SnGe$_{2}$ (No. 12), +3% (001) biaxial strain; PBEsol; longest distance from Sn to its first shell of neighbours: 2.868 Å; strain normal to the (001) plane: -2.138 %
NbWMo$_{5}$ (No. 42); AM05; density of states within about 0.2 eV of the Fermi level: 0.518 states/eV per atom
hexagonal titanium diboride, -2% (11$\bar{2}$0) biaxial strain; revPBE; density of states within about 0.2 eV of the Fermi level: 0.116 states/eV per atom
NbSiC$_{2}$ (No. 186); PBEsol; lowest optical phonon at the zone centre (negative if imaginary): 83.73 cm⁻¹
ordered CsCl$_{0.5}$Br$_{0.5}$ (No. 166); PBE (remark: without LO-TO splitting); top optical phonon: 109 cm-1
Pb$_{2}$ZrTiO$_{6}$ (PZT 50/50) (No. 123); HSE06; calculated smallest direct gap: 2.829 eV
ZrGeO$_{4}$ (zirconium germanate) (No. 4); LDA; volume: 10.3 Å³/atom; vs experiment: ZrGeO4 (I41/a): volume = 10.41 Å³/atom (diffraction)
Ta5V2C6Si (R3m), +3% biaxial strain in the (0001) plane; PET-OMat-S (machine-learned potential); energy relative to the unstrained cell: 27.38 meV/atom; mean in-plane stress, positive in tension: 12.33 GPa